Calculated properties

- Al4CuAu in Cccm: PBEsol lattice constant a 5.035 Å, lattice constant b 8.745 Å, lattice constant c 8.628 Å, density 6.443 g/cm³, mean distance to the nearest neighbour 2.587 Å, shortest distance from Cu to its first shell of neighbours 2.517 Å
- HfWS2Te2 in P-6m2, -2% biaxial strain in the (0001) plane: rev-vdW-DF2 lattice constant a 3.455 Å, lattice constant c 13.24 Å, density 8.268 g/cm³, mean distance to the nearest neighbour 2.641 Å, shortest distance from Hf to its first shell of neighbours 2.547 Å, longest distance from Hf to its first shell of neighbours 2.547 Å
- TiV3O8 in Cm: r2SCAN lattice constant a 12.03 Å, lattice constant b 3.708 Å, lattice constant c 6.435 Å, density 3.973 g/cm³, mean distance to the nearest neighbour 1.816 Å, β of the conventional cell 106.8 °
- Nb2CN in P4/mmm: PBE lattice constant a 3.144 Å, lattice constant c 4.458 Å, density 7.981 g/cm³, mean distance to the nearest neighbour 2.223 Å
- Al2Sc3N5 in Immm, +0.5% biaxial strain in the (001) plane: PBEsol lattice constant a 3.061 Å, lattice constant b 4.409 Å, lattice constant c 15.19 Å, density 4.194 g/cm³, mean distance to the nearest neighbour 2.124 Å, shortest distance from N to its first shell of neighbours 2.085 Å
- SnGe7 in Amm2, -1% uniaxial strain along [100]: PBEsol lattice constant a 4.058 Å, lattice constant b 8.207 Å, lattice constant c 11.65 Å, density 5.367 g/cm³, mean distance to the nearest neighbour 2.481 Å, shortest distance from Sn to its first shell of neighbours 2.571 Å
- Co3RuSi8 in R-3m, at 4 GPa: r2SCAN lattice constant a 3.730 Å, lattice constant c 38.29 Å, density 5.426 g/cm³, mean distance to the nearest neighbour 2.276 Å, shortest distance from Si to its first shell of neighbours 2.220 Å, longest distance from Si to its first shell of neighbours 2.672 Å
- Ni3Mn20C6 in R3m: PBE lattice constant a 7.336 Å, lattice constant c 18.06 Å
- VTaCdO6 in Cm: PBEsol lattice constant a 9.641 Å, lattice constant b 3.689 Å, lattice constant c 6.993 Å, density 6.479 g/cm³, mean distance to the nearest neighbour 1.851 Å
- GaInAsSb in Cm, +3% biaxial strain in the (010) plane: PBE lattice constant a 16.79 Å, lattice constant b 4.295 Å, lattice constant c 10.77 Å, density 5.084 g/cm³, mean distance to the nearest neighbour 2.653 Å, shortest distance from Sb to its first shell of neighbours 2.699 Å
- In3AlSc2N6 in P2/m: r2SCAN lattice constant a 5.546 Å, lattice constant b 3.199 Å, lattice constant c 7.830 Å, density 6.521 g/cm³, mean distance to the nearest neighbour 2.207 Å, β of the conventional cell 90.18 °
- Ti2ZrPb3O9 in Pmm2, +1% biaxial strain in the (100) plane: r2SCAN lattice constant a 3.949 Å, lattice constant b 11.95 Å, lattice constant c 4.365 Å, density 7.681 g/cm³, mean distance to the nearest neighbour 2.025 Å, shortest distance from Pb to its first shell of neighbours 2.486 Å
- zinc-blende SiGe in F-43m: PBEsol lattice constant a 5.540 Å, density 3.934 g/cm³, mean distance to the nearest neighbour 2.399 Å
- alpha-GaPO4: PBE lattice constant a 5.010 Å, lattice constant c 11.26 Å, density 3.353 g/cm³, mean distance to the nearest neighbour 1.596 Å [measured: a = 4.92 Å (powder, X-ray diffraction), density 3570 kg/m³]
- AuNaTe in P63/mmc, +1% uniaxial strain along [0001]: PBE lattice constant a 4.698 Å, lattice constant c 8.773 Å, density 6.883 g/cm³, mean distance to the nearest neighbour 2.971 Å, shortest distance from Au to its first shell of neighbours 2.712 Å, longest distance from Au to its first shell of neighbours 2.712 Å [measured: unstrained AuNaTe (P63/mmc): a = 4.567, c = 8.483 Å (diffraction)]
- Sn2PbC3 in P3m1, -1% uniaxial strain along [0001]: PBEsol lattice constant a 3.612 Å, lattice constant c 8.755 Å, density 8.069 g/cm³, mean distance to the nearest neighbour 2.179 Å, shortest distance from Pb to its first shell of neighbours 2.232 Å, longest distance from Pb to its first shell of neighbours 2.270 Å